DFT results

Calculations on Pt2GeSi [Pmn21] with DFT (PBEsol) yield a min. optical phonon freq. at Γ (imag. as negative) of 39.72 cm-1. In experiments on unstrained CuInO2 (R-3m), the volume is 13.60 Å³/atom (diffraction). With DFT (PBE), we obtain for 3R-copper indium oxide (+1% (0001) biaxial strain) a volume of 14.3 Å3/atom. With DFT (PBEsol), we obtain for ordered Ge0.5Si0.5N [P-6m2] a density of states N(E) averaged over approximately E_F ± 0.2 eV of 0.455 states/eV per atom and an avg. Fermi velocity v_F of 5.137 10⁵ m/s. Experiment gives unstrained BaZrO3 (Pm-3m) a volume of 14.73 Å³/atom (diffraction). Calculations on cubic BaZrO3 [Pm-3m] (-2% biaxial strain in the (111) plane) with optB88-vdW yield a volume of 14.8 Å3/atom. With DFT (PBEsol), we obtain for Ni3Zn3GaSb [Amm2] (at 4 GPa) a unit-cell parameter a of 4.211 Å, a b lattice parameter of 5.347 Å, a cell parameter along the c axis of 9.273 Å, a theoretical density of 8.966 g/cm3, an average nearest-neighbor distance of 2.495 Å and a distance from gallium to the closest atom in its first coordination shell of 2.473 Å. With PBE+U, we obtain for CoTl2O4 [Cmcm] a maximum spin magnetic moment on a single atom of 2.650 μ_B. With r2SCAN+rVV10, we obtain for ordered Hf0.5Zr0.5S2 [P3m1] a volume of 22.8 Å3/atom. Calculations on InGaAl4Sb6 [P3m1] with DFT (PBE) (remark: without LO-TO splitting) yield a top zone-centre optical mode of 314 cm-1.